Calculated properties

The (11-20) surface plane of CsCrTe<sub>2</sub> (#166) (8.3-Å-thick slab) was studied in HSEsol, where its CBM depth below vacuum equals 3.3 eV.
Within DFT-r2SCAN, Y<sub>4</sub>Ag (#139) is found to have an average volume per atom of 30 Å^3/atom.
CsRbCu2F6 (I422) was studied in PET-MAD-S 1.6 (machine-learned potential), where its transverse sound velocity v<sub>t</sub> of the polycrystalline aggregate equals 2.065 km/s and its Debye temperature from elastic constants equals 275.7 K.
Hf<sub>2</sub>Ni<sub>2</sub>GaBi (#122) was studied in r²SCAN+rVV10, where its reciprocal of the direction-averaged inverse hole effective mass equals 0.495 m0.
Within DFT-r2SCAN, Mn substituting for Ni in NbNi2 (Fd-3m) (1 in 16) is found to have a unit-cell edge length a of 6.767 angstrom, a ⟨d⟩ from the doped site to its 6 NNs of 2.374 angstrom and a per-atom volume change ΔV/V<sub>0</sub> of 1.524 %.
The (11-20) surface of Hf4C2AsTe (P-6m2) (3.4 Å film) was studied in SevenNet-l3i5 (machine-learned potential), where its surface energy σ equals 1.2 J/m^2.
Within MACE-MPA-0 (machine-learned potential), the (11-20) surface plane of LiLa<sub>2</sub>TaO<sub>6</sub> (#148) (11.3-Å-thick slab) (remark: doubtful: the cells may differ in a second way, such as a distortion that only some of them made, so their differences needn't come from the stated change) is found to have a surface energy σ of 0.7 J/m^2.
Within DFT-PBEsol, MnGa<sub>3</sub> (#136) is found to have an electronic density of states near the Fermi level (within about 0.4 eV) of 0.379 states/eV per atom, a spin polarization near E<sub>F</sub> of 19.11 % and a highest spin magnetic moment among all atomic sites of 0.957 Bohr magnetons.
TaMo5 (C2/m) was studied in PET-MAD-S 1.6 (machine-learned potential), where its bulk modulus B equals 176 GPa.
When undoped AgAlSe2 (I-42d) is measured, the band gap is 2.55 eV. Within DFT-HSE06, Ga substituting for Al in AgAlSe2 (P-4m2) (1 in 8) is found to have a calculated largest energy gap near the Fermi level of 1.667 eV and a calculated E<sub>gap</sub> (HOMO-LUMO) of 1.667 eV.
Within DFT-HSE06, Ru<sub>2</sub>AgCu<sub>3</sub> (#38) is found to have an electronic density of states near the Fermi level (within about 0.2 eV) of 0.675 states/eV per atom.
The (11-20) surface plane of La<sub>2</sub>Pt<sub>3</sub>PdSn<sub>2</sub> (#156) (4.6-Å-thick slab) was studied in AM05, where its vacuum work function equals 2.9 eV.
Within DFT-r2SCAN, the (110) surface plane of NbPdZn<sub>2</sub> (#123) (4.1-Å-thick slab) is found to have a vacuum work function of 4.4 eV.
Within DFT-r2SCAN, B4AlSb3As2 (Imm2) is found to have an E<sub>form</sub> of 0.2 eV/atom.
Bi<sub>Nb</sub> (site 2 of 2) in NbSe<sub>2</sub> (#194) (substituted fraction x = 1/12) was studied in HSE06+D3(BJ) (remark: doubtful: it includes the strain energy of another functional's geometry), where its energy of substitution equals 4.0 eV.
The (10-10) surface plane of NiAl<sub>5</sub> (#164) (9.8-Å-thick slab) was studied in MACE-MPA-0 (machine-learned potential), where its surface energy σ equals 1.0 J/m^2.